How well do first-principles methods describe Ag2HPO4 (P3112)?

Volume. Calculations give 12.43 Å³/atom with r2SCAN meta-GGA. Measurements give 12.46 Å³/atom (diffraction).

Lattice constant c. Calculations give 8.621 Å with r2SCAN meta-GGA. Measurements give 9.015 Å (diffraction).

Lattice constant a. Calculations give 6.321 Å with r2SCAN meta-GGA. Measurements give 6.19 Å (diffraction).